{"formula": "orthorhombic Mg₃PtH₆", "sg": "Cmc2₁", "xc": "r2SCAN", "volume [Å³ per atom]": 9.6}
{"formula": "monoclinic Y₃Ni₄Cu₂", "sg": "C2/m", "xc": "r2SCAN", "volume [Å³ per atom]": 16.9}
{"formula": "PbCo2(AsO4)2", "sg": "R-3", "xc": "r2SCAN+U", "volume [Å³ per atom]": 12.3}
{"formula": "C4H12O3Si", "sg": "P21/c", "observed": "volume = 9.08 Å³/atom (100 K, diffraction)", "xc": "r2SCAN+rVV10", "volume [Å³ per atom]": 8.6}
{"formula": "tetragonal ScFeRhSi₂", "sg": "I4̄m2", "xc": "r2SCAN", "volume [Å³ per atom]": 14.8}
{"formula": "monoclinic Ta₅Nb₄Rh₂", "sg": "C2/m", "xc": "r2SCAN", "volume [Å³ per atom]": 17.2}
{"formula": "orthorhombic La₄Sb₂TeS", "sg": "Imma", "xc": "r2SCAN+rVV10", "volume [Å³ per atom]": 32.1}
{"formula": "Mg2Pt3Si", "sg": "R-3m", "xc": "r2SCAN", "volume [Å³ per atom]": 16.0}
{"formula": "K2Tl3PuO6", "sg": "C2/m", "xc": "r2SCAN", "volume [Å³ per atom]": 19.0}
{"formula": "monoclinic C₁₄H₂₀Br₂O₂", "sg": "P2₁/c", "xc": "r2SCAN+rVV10", "volume [Å³ per atom]": 9.4}
{"formula": "rhombohedral Ba₃Cr(BO₃)₃", "sg": "R3̄", "xc": "r2SCAN+U", "volume [Å³ per atom]": 13.2}
{"formula": "hexagonal Sc₆AlAs₂", "sg": "P6̄2m", "xc": "r2SCAN", "volume [Å³ per atom]": 21.0}